Rb2TaO3(OH) in P1, no. 1 by r2SCAN -> energy of formation -2.30 eV/atom
La3PbC in Pm-3m, no. 221 by r2SCAN -> density 7.34 g/cm³, energy above competing phases -37 meV/atom, cohesive energy 5.03 eV/atom, states at Fermi level 0.49 per eV per atom
LiTcO4 in Cmcm by r2SCAN -> theoretical least direct gap 3.45 eV
Sm3TaO7 in Ama2, no. 40 by r2SCAN -> electronic permittivity 4.34, lowest optical vibration at Γ 52 cm⁻¹, highest vibration at Γ, with the longitudinal shift 859 cm⁻¹, mean frequency of the polar vibrations 139 cm⁻¹
Th2SiC in R-3m by r2SCAN -> volume 23.2 Å³/atom
huttonite (thorium silicate) by r2SCAN -> volume 12.4 Å³/atom; vs experiment: volume 12.38 Å³/atom (diffraction)
YPt2Al2 in P4/nmm, no. 129 by r2SCAN -> density 9.74 g/cm³, energy above competing phases 2 meV/atom, cohesive energy 5.74 eV/atom, states at Fermi level 0.57 per eV per atom
K2SiO3 (potassium metasilicate) in Cmcm, no. 63 by r2SCAN -> density 2.59 g/cm³, energy above competing phases 20 meV/atom, cohesive energy 5.00 eV/atom; vs experiment: K2SiO3 (phase not stated): density 2.27 g/cm³
spinel cadmium aluminate in Fd-3m, no. 227 by r2SCAN -> mean electron mass 0.35 m_e
Pt2AlTaO8 in Imm2 by r2SCAN -> density 9.48 g/cm³, energy above competing phases 28 meV/atom, cohesive energy 5.69 eV/atom
LBO (lithium triborate) by r2SCAN -> net moment 0.00 μB/atom
CdRh2O4 in Fd-3m, no. 227 by DD-r²SCANH with spin-orbit coupling -> excess of the least direct gap over the band gap by DD-r2SCANH 0.00 eV
gamma-manganese dioxide in C2/m, no. 12 by r²SCAN+U -> lowest optical vibration at Γ in either order 100 cm⁻¹, spin-phonon shift at Γ 38 cm⁻¹
TaO2(ClO2) in P21 by r²SCAN, of the electrons alone, at long wavelengths -> birefringence 0.346, refractive index 2.063
SrTlAs in Pnma, no. 62 by r²SCAN+rVV10 (remark: without LO-TO splitting) -> top optical phonon 162 cm-1
LaScGeH in I4/mmm, no. 139 by PBEsol -> phonon-limited resistivity at 300 K along the best direction 38.77 μΩ cm, ratio of the highest to the lowest resistivity by direction 1.35, phonon-limited resistivity at 77 K by Ziman's formula 6.83 μΩ cm, rise of the phonon-limited resistivity with temperature at 300 K 0.377 % per K, Drude lifetime of the electrons at 300 K 18.4 fs, plasma energy in PBEsol 2.38 eV